Simulation summary

MgO in Fm-3m, +1.6% uniaxial strain along [110] by DFT (r2SCAN) → V/N 9.4 A^3/atom [experiment: unstrained MgO (Fm-3m): volume = 9.34 Å³/atom (diffraction)]
CaAg₂In in Fm3̄m, cubic, under 4.5 GPa by PET-MAD-S 1.6 (machine-learned potential) → min. optical phonon freq. at Γ (imag. as negative) 88.85 1/cm